DFT results

Calculations on Ba2SnTiO6 (space group P4mm) with PBE yield a relative energy E_rel (reference: Pmm2 structure) of -7.38 meV per atom.

Calculations on YTaBr2Cl6 (space group P1, #1) (+0.5% strain applied along the [001] axis) with PET-MAD-S 1.6+D3(BJ) (machine-learned potential) yield a volume per atom of 29.2 A^3/atom.

Calculations on NaNiO2 (space group Cmcm, #63) (non-spin-polarized) with r2SCAN (remark: doubtful: the average over energy may be far from the value at the Fermi level itself, and can even change the other way) yield a DOS within ~0.4 eV of E_F of 0.633 states/eV per atom.

With PBEsol, we obtain for NaCl-type ZrS a volume per atom of 17.2 A^3/atom. When ZrS (P4/nmm) is measured, the volume is 19.88 Å³/atom (diffraction).